Computed values

We ran r²SCAN+U on Al₃CuO₆ (C2) and found that its mean linear thermal expansion at 300 K in the full quasi-harmonic approximation by r2SCAN+U is 6.2 10⁻⁶/K and its share of the positive part of the expansion at 300 K that modes with a negative Grüneisen parameter cancel, by r2SCAN+U is 0.00 %.
We ran DFT-r2SCAN on a (0 1 1)-oriented surface of O₇RuY₃ (C222₁) and found that its ionization energy is 5.53 eV.
When PdRaSi (Pnma) is calculated with DFT-r2SCAN, the magnetic moment is 0.00 μB per atom.
When CrO₆Sr₂W (C2/m) is calculated with DFT-HSE06, the formation energy is -2.61 eV per atom.
When Al₂Ga₈Mg₃P₁₆Sn₃ (P4̄2c) is calculated with derived from HSE06, and from the study of doping limits (r²SCAN, against HSE06's band edges), the span between the two doping limits is 0.57 eV.
When AlNbTi (I4mm) is calculated with DFT-PBEsol, the magnetic moment is 0.00 μB per atom.
When Al₂NiY (Cmcm) is calculated with r²SCAN+rVV10, the calculated band gap is 0.00 eV.
When a neutral O monovacancy (VO) in GeO₄Si (C2) is calculated with r²SCAN with the RPA's correction, the energy of a vacancy of the most electronegative element with the RPA's correction is 3.00 eV.
When CdZn6O7 (R3) is calculated with DFT-HSE06, the calculated band gap is 2.08 eV.
When Nd3Y2Ge3 (P63/mcm) is calculated with DFT-r2SCAN, the formation energy is -0.86 eV per atom.
We ran DFT-r2SCAN on Cu15O8 (R-3m) and found that its formation energy is -0.48 eV per atom.
We ran DFT-r2SCAN on AlMnPt₂ (I4/mmm) and found that its density is 13.51 g/cm³, its energy above competing phases is 28 meV/atom, its cohesive energy is 5.45 eV/atom and its states at Fermi level is 0.26 per eV per atom.
When Ba₄Ga₂HfO₁₂Te (R3̄m) is calculated with HSEsol, the formation energy is -2.60 eV per atom.
When a (0 0 1)-oriented surface of GeRu₃ (C2/m) is calculated with learned potential, on a structure that it relaxed and DFT didn't, the adsorption energy of CO by a learned potential, on a structure that it relaxed and DFT didn't is -0.97 eV.
We ran DFT-r2SCAN on a (1 0 0)-oriented surface of BO₄V (I4̄) and found that its ionization energy is 8.91 eV.
We ran DFT-r2SCAN on bismuth orthogermanate (I4̄3d) and found that its hole self-trapping energy is 0.35 eV and its depth of the self-trapped hole's level is 0.98 eV.
When Cs₂F₆GaIn (R3̄m) is calculated with r²SCAN+rVV10, the formation energy is -2.80 eV per atom.
When Lu2UZrO8 (I-4) is calculated with DFT-HSE06, the formation energy is -3.54 eV per atom.
We ran r²SCAN+rVV10 on WTeSe (P63mc) and found that its density is 9.37 g/cm³, its energy above competing phases is 45 meV/atom and its cohesive energy is 4.83 eV/atom.
When Al₈CaCsLaMg₈N₁₆Sr (I4̄) is calculated with DFT-r2SCAN, the volume is 12.5 Å³ per atom.
When Be2GeSiAs4 (Pc) is calculated with DD-r²SCANH with spin-orbit coupling, the excess of the least direct gap over the band gap by DD-r2SCANH is 0.11 eV.
When a (112̄0)-oriented surface of Cs₂F₉NaO₃Rb₂SnW (R3m) is calculated with DFT-r2SCAN, the surface energy is 0.33 J/m².
When SeTa₃ (P4/ncc) is calculated with r²SCAN+rVV10, the volume is 19.2 Å³ per atom.
We ran DFT-HSE06 on BaO₄Zn₃ (I4̄2m) and found that its calculated band gap is 2.67 eV.
We ran DFT-r2SCAN on a (0 1 0)-oriented surface of Al₃C₃Y (Pbca) and found that its surface energy is 1.66 J/m².
When BiI₄LaO₄Pr₂ (P4mm) is calculated with DFT-r2SCAN, the volume is 26.9 Å³ per atom.
When Ca2Ge7O16 (P-4b2) is calculated with DFT-r2SCAN, the volume is 12.0 Å³ per atom. In experiments on Ca2Ge7O16 (P-4b2), the volume is 11.92 Å³/atom (295 K, diffraction).
When GeHgP₄SnZn (I4̄) is calculated with r²SCAN+rVV10, the volume is 22.2 Å³ per atom.
We ran DFT-r2SCAN on a (112̄3)-oriented surface of Cu₂NiTh (R3̄m) (without spin polarization) and found that its surface energy is 1.53 J/m².
When the (10-10) surface of CeThO4 (P63mc) is calculated with r²SCAN+rVV10, the surface energy is 1.93 J/m².
When AlN₃Sc₂ (C2/m) is calculated with DFT-r2SCAN, the shear modulus is 75 GPa and the Young's modulus is 198 GPa.
We ran the study of adsorption in HSE06 (starting from r²SCAN's structures) on a (0 0 1)-oriented surface of CsNb₃O₈ (P2₁/m) (slab: large) and found that its adsorption energy of OH by HSE06 is 2.47 eV.